Q: What does DFT-r2SCAN give for marcasite-type ruthenium diphosphide in Pnnm, #58 ([100] axis strained uniaxially by +3%)?
A: The conduction-band effective mass is 0.59 mₑ.

Task: estimate the DFT-PBE result for Ru2YSi2 in I4/mmm, #139.
Answer: electronic density of states near the Fermi level (within about 0.2 eV) 0.504 states/eV per atom

Q: What does SevenNet-l3i5 (machine-learned potential) give for NbTaNa2O6 in R3, #146 (remark: without LO-TO splitting)?
A: The highest optical phonon frequency at Γ is 892 cm^-1.

Task: estimate the DFT (LDA) result for CsCl-type YMg.
Answer: electronic density of states near the Fermi level (within about 0.2 eV) 1.219 states/eV per atom and average Fermi velocity 2.936 10⁵ m/s

Task: estimate the GFN1-xTB (tight binding) result for ordered Ga0.75Al0.25N in Cm, #8 (+1% isotropic strain within the (001) plane).
Answer: ΔE vs. the undeformed cell 1.371 meV per atom and mean biaxial stress (tension positive) 1.700 GPa

Q: What does PBEsol+D3 give for AlBN2 in P-4m2, #115 (-2% isotropic strain within the (100) plane) (remark: doubtful)?
A: The reciprocal of the direction-averaged inverse hole effective mass is 0.743 mₑ.

Task: estimate the DFT-PBE result for ZrTi5N6 in C2/m.
Answer: electronic density of states near the Fermi level (within about 0.4 eV) 0.432 states/eV per atom

Q: What does PET-OMat-S (machine-learned potential) give for Sc3BSn in Pm-3m (-1% uniaxial strain along [111])?
A: The ΔE vs. the undeformed cell is 0.941 meV per atom and the uniaxial stress (+ tensile, − compressive) is -1.483 GPa.

Task: estimate the CHGNet 0.3.0 (machine-learned potential) result for CdO in Fm-3m.
Answer: volume 14 Å³ per atom
In experiments on it, the volume is 12.95 Å³/atom (diffraction).

Q: What does GFN1-xTB (tight binding) give for Ga4P2AsSb in Pmm2, #25?
A: The bulk modulus B_0 is 63 GPa.

Task: estimate the DFT-PBE result for rock-salt lead selenide.
Answer: formation energy from the elements -0.6 eV/atom
When PbSe (Fm-3m) is measured, the formation enthalpy is -102.9 kJ/mol, or -0.5332 eV/atom (298 K).

Task: estimate the DFT-r2SCAN result for TaK3O8 in I-42m, #121 (+1.6% isotropic strain within the (001) plane).
Answer: conduction-band effective mass 1.51 mₑ